LiGaGe2O6 (space group R3) | HSE | volume: 9.3 Å³ per atom
K3AlSb2 (space group Ibam) | r2SCAN+rVV10 | volume: 36.9 Å³ per atom
RbZnVO₄ (space group P2₁/c, no. 14) | r²SCAN | volume: 16.9 Å³ per atom
PbBr₃ (space group R-3, no. 148) | r²SCAN | volume: 34.5 Å³ per atom
TbPdCuP₂ (space group I-4m2, no. 119) | r²SCAN | volume: 15.8 Å³ per atom
PbClF (space group P-62m, no. 189) | HSE | volume: 20.2 Å³ per atom; vs observed: PbClF (P4/nmm): volume 20.32 Å³/atom (diffraction)
LaRhIr2Ga2 (space group Cmmm) | r²SCAN | volume: 17.6 Å³ per atom
BiCdO2Cl (space group P21/m) | r²SCAN | volume: 19.0 Å³ per atom; vs observed: volume 18.65 Å³/atom (293 K, diffraction)
PdAlO2 (space group R-3m) | r²SCAN | volume: 10.4 Å³ per atom
NaLiMg2As2 (space group P-4m2) | r2SCAN+rVV10 | volume: 21.0 Å³ per atom
TlAuS₂ (space group I-42d, no. 122) | r2SCAN+rVV10 | volume: 25.0 Å³ per atom
Ti2CrFe4Be (space group P4/mmm) | GGA-PBEsol | volume: 11.0 Å³ per atom
Li₃Ir (space group Fm-3m, no. 225) | r²SCAN | volume: 13.0 Å³ per atom
Y₄N₂Te₃ (space group C2/m, no. 12) | r²SCAN | volume: 25.4 Å³ per atom
LiFe2Al3 (space group Pmmm) | r²SCAN | volume: 13.1 Å³ per atom
MgAl2Si2 (space group I-42d) | r²SCAN | volume: 20.8 Å³ per atom
SbF₄ (space group C2, no. 5) | r2SCAN+D4 | volume: 16.1 Å³ per atom; vs observed: SbF4 (P21/c): volume 15.59 Å³/atom (diffraction)
K₂LiCoH₆ (space group P-3m1, no. 164) | r²SCAN | volume: 12.7 Å³ per atom
Zr₅Si₃O (space group P6₃/mcm, no. 193) | r²SCAN | volume: 16.8 Å³ per atom
InTa₂S₄ (space group Imm2, no. 44) | r²SCAN | volume: 22.2 Å³ per atom
PtBeGe (space group C222₁, no. 20) | r²SCAN | volume: 14.5 Å³ per atom
La₃NiN₃ (space group P4/mmm, no. 123) | r²SCAN | volume: 17.6 Å³ per atom
BaPd₂Ge₂ (space group I4/mmm, no. 139) | r²SCAN | volume: 22.3 Å³ per atom
Bi2MgI2 (space group P-3m1) | r2SCAN+rVV10 | volume: 36.4 Å³ per atom